{"formula": "orthorhombic HfNiGe₂Si₂", "sg": "F222, no. 22", "xc": "MACE-MPA-0 (machine-learned potential)", "formation energy from the elements [eV per atom]": -0.1}
{"formula": "tetragonal TiNbRu₄Al₂", "sg": "P4/mmm, no. 123", "xc": "PBEsol", "remark": "doubtful: it includes the strain energy of another functional's geometry", "formation energy from the elements [eV per atom]": -0.7}
{"formula": "Zr₃VS₈", "case": "free-standing 2D crystal", "xc": "PET-OMat-S (machine-learned potential)", "formation energy from the elements [eV per atom]": -1.3}
{"formula": "orthorhombic AuGaSTe", "sg": "Aem2, no. 39", "xc": "PET-OMat-S (machine-learned potential)", "formation energy from the elements [eV per atom]": -0.2}
{"formula": "orthorhombic PbAl₂SnO₆", "sg": "Imm2, no. 44", "xc": "LAK", "remark": "doubtful: it includes the strain energy of another functional's geometry", "formation energy from the elements [eV per atom]": -2.3}
{"formula": "tetragonal MnFe₃", "sg": "P4/mmm, no. 123", "xc": "PET-OMat-S (machine-learned potential)", "formation energy from the elements [eV per atom]": 0.0}
{"formula": "rhombohedral Y₃InS₃Se₃", "sg": "R3m, no. 160", "xc": "LDA", "formation energy from the elements [eV per atom]": -1.7}
{"formula": "CuInS2", "sg": "R3m", "xc": "PBE", "formation energy from the elements [eV per atom]": -0.4, "experimental value": "CuInS2 (I-42d): formation enthalpy = -221.7 kJ/mol"}
{"formula": "tetragonal Ga₄Al₂P₃As₃", "sg": "P4̄m2, no. 115", "xc": "SevenNet-0 (machine-learned potential)", "formation energy from the elements [eV per atom]": -0.5}
{"formula": "hexagonal Ru₂Co₃Ni₅", "sg": "P6̄m2, no. 187", "xc": "PBE", "formation energy from the elements [eV per atom]": 0.1}
{"formula": "trigonal Ni₅Cu₃Sn₄", "sg": "P3m1, no. 156", "xc": "PBE", "remark": "doubtful: it includes the strain energy of another functional's geometry", "formation energy from the elements [eV per atom]": 0.0}
{"formula": "cubic Rb₂AuInBr₆", "sg": "Fm3̄m, no. 225", "xc": "LDA", "formation energy from the elements [eV per atom]": -1.4}